First-principles data

V2AgO6 (P-1, triclinic) (at 2 GPa) was studied in HSE (remark: doubtful: the run may have ended in a false, metastable or unconverged electronic or spin state), where its theoretical band gap equals 0.00 eV.
Within HSE, ordered Cd0.25Mg0.75Te (Pmm2, orthorhombic) is found to have a theoretical band gap of 2.71 eV. When Cd0.25Mg0.75Te (alloy, F-43m) is measured, the band gap is 2.8 eV (film).
Ti2FeCu (P4/mmm) was studied in GGA-PBEsol, where its theoretical band gap equals 0.00 eV.
YbNiAs (P-62m) (at 6 GPa) was studied in r2SCAN-L (remark: 4f levels left out), where its theoretical band gap equals 0.00 eV.
Fe3Al2Si (P-3m1, trigonal) was studied in PBEsol+DMFT, where its theoretical band gap equals 0.00 eV.
C4H3BrN2 (P21/c) (at 1 GPa) was studied in DD-r2SCANH, where its theoretical band gap equals 5.83 eV.
2H-MoTe2 (P63/mmc) (-0.75% biaxial strain in the (11-20) plane) was studied in PBEsol+DMFT, where its theoretical band gap equals 0.74 eV. When unstrained MoTe2 (2H, P63/mmc) is measured, the band gap is 1.0 eV.
Cd3S2Te (Cm, monoclinic) (Imm2 order) was studied in optB88-vdW, where its theoretical band gap equals 0.40 eV.
Within GGA-PBEsol, BaSrPt2Al3 (Cm) is found to have a theoretical band gap of 0.00 eV.
TlAsP2O6 (P21, monoclinic) was studied in GGA-PBEsol, where its theoretical band gap equals 3.66 eV.
Within GW (G0W0@r2SCAN), Mg3SSe2 (P3m1, trigonal) is found to have a theoretical band gap of 4.47 eV.
Within GGA-PBEsol, Zn2SeO (P-4m2, tetragonal) is found to have a theoretical band gap of 0.38 eV.
Within HSE, CoTi2S4 (C2/m, monoclinic) (at 2 GPa) is found to have a theoretical band gap of 0.00 eV.
Within r²SCAN, Bi2Sb4SeTe8 (Cm) (+1.2% biaxial strain in the (001) plane) is found to have a theoretical band gap of 0.39 eV.
Within HSE, InGaAl5As7 (R3m, rhombohedral) (on the lattice of InGaAl5P7) is found to have a theoretical band gap of 1.31 eV.
Sn4S6SeTe (R3m, rhombohedral) (+3.6% shear strain between [11-20] and [0001]) was studied in GGA-PBEsol (remark: doubtful: the gap is so narrow that the bands may be crossed or inverted), where its theoretical band gap equals 0.07 eV.